DFT results

Q: What does r2SCAN meta-GGA give for NpP$_{4}$S$_{12}$ [I4$_{1}$/a]?
A: The highest phonon frequency is 626 cm-1, the highest longitudinal phonon frequency at gamma is 626 cm-1, the mean phonon frequency is 270 cm-1, the Debye temperature of the mean phonon frequency is 518 K, the widest phonon gap is 112 cm-1 and the zero point energy is 50.2 meV/atom.

Q: What does r²SCAN+rVV10 give for Bi$_{2}$Pb$_{2}$Se$_{5}$ [P$\bar{3}$m1]?
A: The highest phonon frequency is 174 cm-1, the mean phonon frequency is 95 cm-1, the Debye temperature of the mean phonon frequency is 181 K, the widest phonon gap is 0 cm-1, the zero point energy is 17.6 meV/atom and the isochoric specific heat at 298 K is 0.179 J/(g K).

Task: estimate the r²SCAN with spin–orbit coupling result for electrons in Ba$_{3}$BN$_{3}$ [P4/mmm] (remark: The undoped crystal's own electrons and holes change the coefficient by 10 μV/K or more up to 10¹⁸ per cm³ at 900 K, and the second set's often at heavier doping and lower temperature too. Those values hang on the gap, and on giving electrons and holes the same relaxation time. r2SCAN usually makes a gap too narrow. HSE06 gives these bands a gap of 1.31 eV).
Answer: highest power factor over relaxation time (with a coefficient of at least 100 microvolt per K, 300 K) 3.6 ×10¹⁰ W/(m K² s) and highest power factor over relaxation time (with a coefficient of at least 100 microvolt per K, 600 K) 11 ×10¹⁰ W/(m K² s)

Q: What does DFT (PBEsol) give for hexagonal gadolinium indate (remark: signs depend on the cell's orientation)?
A: The piezoelectric strain coefficient (d15) is 0.3 pC/N, the piezoelectric strain coefficient (d31) is -0.4 pC/N and the piezoelectric strain coefficient (d33) is 0.5 pC/N.

Task: estimate the r2SCAN meta-GGA result for NbHf$_{2}$C$_{3}$ [P$\bar{3}$m1].
Answer: plasma energy 4.8 eV, root mean square Fermi speed 0.65 ×10⁶ m/s, states of both spins at Fermi level 0.25 per eV per atom, electron phonon coupling lambda 0.54, transport electron phonon coupling 0.64 and phonon energy below which half of the transport coupling lies 24 meV

Q: What does r²SCAN and r²SCAN+rVV10 give for ZnIn2Te2Se2 [C2]?
A: The static dielectric constant is 11.

Q: What does r2SCAN meta-GGA give for Sr$_{3}$Ge$_{2}$B$_{6}$O$_{16}$ [P$\bar{1}$]?
A: The energy above hull is 0.0 meV/atom, the cohesive energy is 6.24 eV/atom and the density is 4.10 g/cm³.

Q: What does r2SCAN meta-GGA give for zircon-type erbium orthovanadate (remark: without LO-TO splitting)?
A: The highest zone-center phonon is 924 cm⁻¹.
Measurements on ErVO4 (I41/amd) find a highest zone-centre phonon of 890 cm⁻¹ (Raman).

Task: estimate the r²SCAN with spin–orbit coupling result for electrons in PbZnCa [P6$_{3}$mc] (remark: The undoped crystal's own electrons and holes change the coefficient by 10 μV/K or more up to 10²¹ per cm³ at 300 K, up to 10²¹ at 600 K and up to 10²¹ at 900 K, and the second set's often at heavier doping and lower temperature too. Those values hang on the overlap, and on giving electrons and holes the same relaxation time. r2SCAN can close a real gap. HSE06 gives these bands no gap).
Answer: highest power factor over relaxation time (300 K) 9.7 ×10¹⁰ W/(m K² s), highest power factor over relaxation time (600 K) 31 ×10¹⁰ W/(m K² s) and highest power factor over relaxation time (900 K) 57 ×10¹⁰ W/(m K² s)

Task: estimate the r²SCAN with spin–orbit coupling result for electrons in SnGe2F8 [C2/m].
Answer: highest power factor over relaxation time (300 K) 18 ×10¹⁰ W/(m K² s), highest power factor over relaxation time (600 K) 35 ×10¹⁰ W/(m K² s) and highest power factor over relaxation time (900 K) 50 ×10¹⁰ W/(m K² s)

Task: estimate the r2SCAN meta-GGA result for AlGaBaO$_{4}$ [C2] (remark: signs depend on the cell's orientation).
Answer: piezoelectric strain coefficient (d34) 2.6 pC/N and piezoelectric strain coefficient (d36) 5.4 pC/N

Q: What does r2SCAN meta-GGA give for TiNdLiO$_{4}$ [P4/nmm] (at 600 K)?
A: The cubic forces at classical thermal displacements percent of harmonic is 20, the four phonon percent of heat carrying phonons scattering is 20 and the tunnelling percent of conductivity is 30.

Q: What does r2SCAN meta-GGA give for monoclinic silver antimony sulfide [C2/c] (at 300 K)?
A: The median free path (heat carriers) is 21 nm, the median speed (heat carriers) is 1.3 km/s and the median lifetime (heat carriers) is 14 ps.

Task: estimate the r2SCAN meta-GGA result for SnTiO$_{4}$ [I$\bar{4}$m2].
Answer: percent change of axes for 1 percent of volume (a) 0.26 and percent change of axes for 1 percent of volume (c) 0.48

Task: estimate the r2SCAN meta-GGA result for AgGeF5 [C2/c].
Answer: volume 15 Å³ per atom

Task: estimate the r²SCAN with spin–orbit coupling result for holes in cadmium hexacyanoruthenate(II) (Cd$_{2}$Ru(CN)$_{6}$) [P$\bar{3}$1m].
Answer: Seebeck coefficient at 600 K (doping 1e+18 per cm³) 742 μV/K, Seebeck coefficient at 600 K (doping 1e+19 per cm³) 544 μV/K, Seebeck coefficient at 600 K (doping 1e+20 per cm³) 349 μV/K and Seebeck coefficient at 600 K (doping 1e+21 per cm³) 173 μV/K